Simulation summary

compound; space group; functional; remark; result; experiment
alpha-cristobalite silica; -; rev-vdW-DF2; without LO-TO splitting; highest Γ-point phonon frequency 1125 1/cm; highest zone-centre phonon = 1196 cm⁻¹ (powder, infrared spectroscopy)
monoclinic Cu4LiAl; C2/m; DFT (r2SCAN); -; average volume per atom 12.0 A^3/atom; -